Calculated properties

According to GGA-PBEsol, cubic aluminium antimonide has a V/N of 29.2 Å3/atom. Experiment gives it a volume of 28.86 Å³/atom (diffraction).